DFT results

rhombohedral MoTaSi₃C₅ (space group No. 160); HSE06; density of states within about 0.2 eV of the Fermi level: 0.239 states/eV per atom
tetragonal In₆CoLa (space group No. 123); PET-OMat-S (machine-learned potential); shear modulus (Hill average): 28.66 GPa; Young's modulus (Hill average): 74.41 GPa; elastic constant C11: 94.15 GPa; elastic constant C12: 41.38 GPa; elastic constant C13: 43.61 GPa; elastic constant C33: 108.6 GPa
monoclinic CdCu₂GeSe₂Te₂ (space group No. 5); MACE-MPA-0 (machine-learned potential); volume: 26.8 Å³ per atom
Y2Cu4Bi5 (space group I4/mmm); PET-OMAD-S (machine-learned potential); elastic constant C11: 106.3 GPa; elastic constant C12: 50.34 GPa; elastic constant C13: 56.90 GPa; elastic constant C33: 86.38 GPa; elastic constant C44: -4.33 GPa
tetragonal Ir₄MnGd₂As₃ (space group No. 115); PBEsol; bulk modulus: 179 GPa
hexagonal CrZr₆Sb₂ (space group No. 189), under uniaxial strain of -1.5% in the [11̄00] direction; PBEsol; volume: 20.7 Å³ per atom
tetragonal AgBaSbO₄ (space group No. 112); r2SCAN; density: 4.443 g/cm³; mean distance to the nearest neighbour: 2.058 Å; lattice constant a: 5.791 Å; lattice constant c: 9.607 Å; mean distance from the Sb site to its 4 nearest neighbours: 1.889 Å
cubic Cr (space group No. 229); r2SCAN (remark: doubtful: two programs disagree under PBEsol); extinction coefficient at 589 nm: 4.105; extinction coefficient at 193 nm: 2.451
rhombohedral SnIn₂Au₂Sb (space group No. 160); PBEsol; elastic constant C33: 89.28 GPa; elastic constant C44: 11.06 GPa; Poisson's ratio (Hill average): 0.429; longitudinal speed of sound in a polycrystal: 3.038 km/s; transverse speed of sound in a polycrystal: 1.067 km/s; elastic Debye temperature: 124.7 K
tetragonal Na₆GeSO₈ (space group No. 141); PBEsol; volume: 14.8 Å³ per atom
tetragonal Al₂Cu₂PtIrTi₂ (space group No. 115); PET-OMat-S (machine-learned potential); formation energy: -0.70 eV per atom
tetragonal Pd₉MnTa₂ (space group No. 123); r2SCAN; magnetic moment: 0.42 μB per atom
tetragonal Sn₄LiKCl₁₀ (space group No. 97), external pressure of 4.5 GPa; SevenNet-l3i5 (machine-learned potential); volume: 23.3 Å³ per atom
hexagonal close-packed Ru, under uniaxial strain of -1.5% in the [112̄0] direction; PBEsol; density of states within about 0.2 eV of the Fermi level: 0.788 states/eV per atom; mean Fermi velocity: 6.642 10⁵ m/s; energy relative to the unstrained cell: 5.635 meV/atom; uniaxial stress, positive in tension: -8.752 GPa
tetragonal Ga₂PdCo₂IrMn₂ (space group No. 115), biaxially strained by +2.4% in the (001) plane; r2SCAN; volume: 13.4 Å³ per atom
monoclinic Pb₆S₂SeTe₃ (space group No. 12); HSE06; calculated smallest direct gap: 1.037 eV
orthorhombic CuSc₃O (space group No. 63), under uniaxial strain of +2% in the [100] direction, other dimensions fixed; r2SCAN; calculated band gap: 0.00 eV
monoclinic Li₃KH₄Se₄ (space group No. 3); DD-r2SCANH; calculated band gap: 5.07 eV
triclinic C₁₀H₈Br₂F₂N₂Pd (space group No. 2), external pressure of 0.5 GPa; HSEsol; calculated smallest direct gap: 3.472 eV
hexagonal Ga₃Co₂V₃ (space group No. 189); PET-OMat-S (machine-learned potential) (remark: without LO-TO splitting); highest zone-center phonon: 286 cm⁻¹
PbGe2Si5 (space group Pmm2), -1.2% uniaxial strain along [001]; PBEsol; energy relative to the unstrained cell: 0.903 meV/atom; uniaxial stress, positive in tension: -1.001 GPa
AuIn8 (space group I4/mmm); PBEsol; density of states within about 0.2 eV of the Fermi level: 0.434 states/eV per atom
Pb2AlGaSn2H2 (space group P3m1); r2SCAN; density: 7.241 g/cm³; mean distance to the nearest neighbour: 2.167 Å; lattice constant a: 4.450 Å; lattice constant c: 20.07 Å; mean distance from the Pb site to its 3 nearest neighbours: 2.607 Å
U3Si (space group I4/mmm), started as Fmmm; PBEsol+SOC (remark: doubtful: it includes the strain energy of another functional's geometry); formation energy: -0.25 eV per atom; vs expt.: U3Si (I4/mcm): formation enthalpy = -100 kJ/mol (fluorine bomb calorimetry)
monoclinic C₂H₄P₄ (space group No. 9); rVV10; lowest optical phonon at the zone centre (negative if imaginary): 24.48 cm⁻¹
cubic NbTiSr₂O₆ (space group No. 225); LDA; density of states within about 0.2 eV of the Fermi level: 0.204 states/eV per atom
Fe2GaSi (space group P4/mmm); vdW-DF2 (remark: doubtful: it includes the strain energy of another functional's geometry); formation energy: 0.23 eV per atom
tetragonal WIrO₄ (space group No. 109), under uniaxial strain of +1.6% in the [100] direction; vdW-DF-cx; density of states within about 0.4 eV of the Fermi level: 0.495 states/eV per atom
orthorhombic MnPtY (space group No. 51), at the lattice parameters of YNiMn; r2SCAN; density of states within about 0.2 eV of the Fermi level: 0.704 states/eV per atom
hexagonal CoZr₂As₂ (space group No. 194); HSE06; density of states within about 0.2 eV of the Fermi level: 0.121 states/eV per atom; largest spin moment on one atom: 1.153 μB
CsHP2MoO9 (space group P21/c); PET-OMat-S (machine-learned potential); volume: 16.6 Å³ per atom; vs expt.: volume = 15.16 Å³/atom (diffraction)
tetragonal W₅Si₃, external pressure of 12 GPa; optB86b-vdW; density of states within about 0.4 eV of the Fermi level: 0.542 states/eV per atom